Calculated properties

the In3Te2Se(112) surface (space group #139) was studied in r2SCAN+rVV10, where its E_vac − E_F equals 4.31 eV.
Experiment gives LaAl2Ge2 (P-3m1) a volume of 22.43 Å³/atom (diffraction). Within DFT (r2SCAN), LaAl2Ge2 (space group P-3m1) is found to have a cell volume per atom of 22.4 Å3/atom.
Within r2SCAN+rVV10, LiYMo6S8 (space group P-1) is found to have an enthalpy of formation of -1.09 eV per atom.
Within DFT (r2SCAN), Zn3BeTe4 (space group #121) is found to have a r2SCAN electronic dielectric constant of 7.60.